Computed values

layered perovskite Sr2IrO4, isolated Sb solute atom
functional: DFT-r2SCAN
remark: it replaces Ir
heat of solution at saturation: 0.39 eV
change of volume: 5.2 Å³ per solute atom

(100)-oriented Ag2TeSe3 surface in Cc, Ag2TeSe3 termination above Ag2TeSe3
functional: r²SCAN+rVV10
work function: 5.0 eV

VSe in P63/mmc
functional: DFT-r2SCAN
volume: 18 Å³ per atom
expt.: volume 16.59 Å³/atom (diffraction)

CuGa0.5In0.5Se2 in I-42d, disordered solid solution
functional: DFT-r2SCAN
mixing energy: 5.2 meV/atom
interaction parameter: 0.083 eV per shared site
density: 5.62 g/cm³
volume above Vegard's law: 0.0 %